crystal; symmetry; case; method; remark; result; lab value
UPd5Al2; I4/mmm; +2.25% (110) biaxial strain, out-of-plane dimension fixed; PBEsol; -; net magnetic moment 0.28 μB per atom; -
C22F14; P21/c; -1% biaxial strain in the (010) plane; HSE06+D3; -; computed band gap 1.14 eV; C22F14 (P21/c): optical gap = 1.78 eV (film, spectroscopic ellipsometry)
Ca2Cr2O5; P4/mmm; same cell size and shape as Ca2Ti2O5; r2SCAN; doubtful; largest spin moment on one atom 2.409 μB; -
Pb2Cd3SnS6; P3m1; -; r2SCAN; -; formation energy -0.65 eV per atom; -
CaClI; C2/m; -; rev-vdW-DF2; doubtful; hole mass (harmonic mean over directions) 1.014 m_e; -
zinc-blende HgSe; F-43m; -; PET-MAD-S 1.6 (machine-learned potential); -; bulk modulus 46 GPa; bulk modulus = 53.8 GPa
Cs2PbF2Br4; I4/mmm; -; SCAN; -; mean electron effective mass 0.63 electron masses; -
Cu2ZnGeTe4; Ama2; -; SG4; -; volume 26.5 Å³ per atom; -
Be2BO3H; R-3c; (0001) in-plane biaxial strain of +1.5%; mTASK; -; hole mass (harmonic mean over directions) 1.729 m_e; -
Rb2MoWCl12; R-3m; (0001) in-plane biaxial strain of +1.5%; HSE06; -; net magnetic moment 0.12 μB per atom; -
1T-PdSe2; P-3m1; +1.2% shear strain between [0001] and [1-100]; HSE06; -; computed band gap 0.00 eV; unstrained PdSe2 (distorted pyrite-type orthorhombic, Pbca): band gap = 0.4 eV
Ti3ZrBi2P2; P-6m2; P3m1 ordering, 23% unlike pairs; HSE06; doubtful: it includes the strain energy of another functional's geometry; energy relative to the P3m1 order with 27% unlike pairs 2.242 meV/atom; -
V5Si; Cmmm; (001) in-plane biaxial strain of -1%; r2SCAN; -; "longest distance from Si to its first shell of neighbours 3.168 Å; strain normal to the (001) plane 1.365 %"; -
KAcFeH6; P3m1; -; r2SCAN; without LO-TO splitting; highest zone-center phonon frequency 1624 cm⁻¹; -
NaZnP; P-6m2; -; r2SCAN; -; "hole mass (harmonic mean over directions) 0.273 m_e; shear modulus (Hill average) 23.93 GPa; Young's modulus (Hill average) 61.19 GPa; elastic constant C11 154.3 GPa; elastic constant C12 52.10 GPa"; -
L12 MnPt3; Pm-3m; spins parallel; r2SCAN; -; net magnetic moment 1.22 μB per atom; MnPt3 (Cu3Au type, Pm-3m): saturation moment per atom = 1.03 μB (77 K)
RbTiBr3; P63/mmc; (11-20) in-plane biaxial strain of -2.4%; r2SCAN; doubtful: the k-mesh, or the interpolation on it, may be too coarse; largest spin moment on one atom 1.091 μB; -
C12H16Cl2AuN4O2; P-1; -; PBEsol; doubtful: it includes the strain energy of another functional's geometry; formation energy -0.19 eV per atom; -
Hf3NbFe4; P4/mmm; -; PBEsol; -; "elastic constant C44 60.87 GPa; Poisson's ratio (Hill average) 0.330; longitudinal speed of sound in a polycrystal 4.923 km/s; transverse speed of sound in a polycrystal 2.482 km/s; elastic Debye temperature 338.9 K"; -
ZrTe2; P63mc; -; r2SCAN; -; computed band gap 0.00 eV; -
Pd2AgCu3; I4/mmm; I4/mmm ordering, 67% unlike pairs; HSE06; -; density of states within about 0.4 eV of the Fermi level 0.179 states/eV per atom; -
SrSiCl6; Fm-3m; same cell size and shape as BaSiCl6; LDA; -; computed band gap 2.16 eV; -
AgCuHgSnTe4; I-4; +3% uniaxial strain along [100]; HSE06; -; computed smallest direct gap 0.178 eV; -
Cs3SeO4F; I4/mcm; -; HSE06; -; "density 4.473 g/cm³; mean distance to the nearest neighbour 2.250 Å; lattice constant a 8.207 Å; lattice constant c 12.36 Å; mean distance from the Cs site to its first shell of neighbours 3.214 Å"; -